Computed values

CuC2H4SI (P-1) | r2SCAN+rVV10 | incompressibility: 17 GPa
calcium rhodium antimonide (Ca2Rh2Sb) (C2/c) | r2SCAN | incompressibility: 79 GPa
potassium copper gallium oxide (KCu7Ga8O16) (C2/m) | r2SCAN | incompressibility: 161 GPa
FeSbO4 (Cmmm) | r2SCAN+U | incompressibility: 203 GPa
orthorhombic perovskite ZrBaS3 | r2SCAN | incompressibility: 76 GPa
ScSbSe3 (P2_1/m) | r2SCAN+rVV10 | incompressibility: 29 GPa
hafnium titanium germanide (Hf3Ti2Ge3) (P6_3/mcm) | r2SCAN | incompressibility: 144 GPa
CrN2 (P63/mmc) | r2SCAN | incompressibility: 345 GPa [observed: bulk modulus 286 GPa (in situ high-pressure X-ray diffraction)]
FeSiB (C2/m) | r2SCAN | incompressibility: 213 GPa
In4HgAs4Se (R3m) | r2SCAN+rVV10 | incompressibility: 58 GPa
CaMgTi2O6 (P42/nmc) | r2SCAN | incompressibility: 203 GPa
Li-Au-In compound Li3Au2In3 (R3m) | r2SCAN | incompressibility: 66 GPa
Ta-Ni-Al compound Ta4NiAl (P4/nbm) | r2SCAN | incompressibility: 203 GPa
HfTi3 (P63/mmc) | PBEsol | incompressibility: 116 GPa
ordered Mg0.8Zn0.2O (C2/m) | r2SCAN | incompressibility: 171 GPa
B27 CuY | r2SCAN | incompressibility: 72 GPa [observed: CuY (Pm-3m): bulk modulus 70.5 GPa (single crystal, from single-crystal elastic constants)]
KBS2 (R-3c) | r2SCAN+rVV10 | incompressibility: 21 GPa
ilmenite-type ZnTiO3 (R-3) | r2SCAN+rVV10 | incompressibility: 200 GPa
gadolinium molybdenum boride (GdMoB4) (Pbam) | r2SCAN | incompressibility: 217 GPa
La-Mg-In compound La3Mg7In4 (Immm) | r2SCAN+rVV10 | incompressibility: 46 GPa
Zr8Al4InFe3Ca12Si4O48 (C2) | r2SCAN+U | incompressibility: 131 GPa
ScZr2Sb (I-4) | r2SCAN+rVV10 | incompressibility: 96 GPa
CsAu3Si2 (Pmmn) | r2SCAN | incompressibility: 73 GPa
Hf-In compound HfIn (P4/mmm) | r2SCAN+rVV10 | incompressibility: 111 GPa
Ca-Pd-In compound CaPdIn5 (P4/mmm) | PBEsol | incompressibility: 59 GPa
Er-Nb-Fe compound ErNb2Fe9 (R-3m) | r2SCAN | incompressibility: 154 GPa
CdAg4Ge2S7 (Cc) | r2SCAN+rVV10 | incompressibility: 52 GPa
titanium tantalum carbide (Ti4TaC4) (C2/m) | r2SCAN | incompressibility: 222 GPa
Ti6Nb17MoO36 (P1) | r2SCAN+U | incompressibility: 164 GPa
BaGe2O5 (Cmce) | r2SCAN+rVV10 | incompressibility: 122 GPa
KCaP3O9 (P-6c2) | r2SCAN | incompressibility: 47 GPa
monoclinic FeUGe | r2SCAN | incompressibility: 96 GPa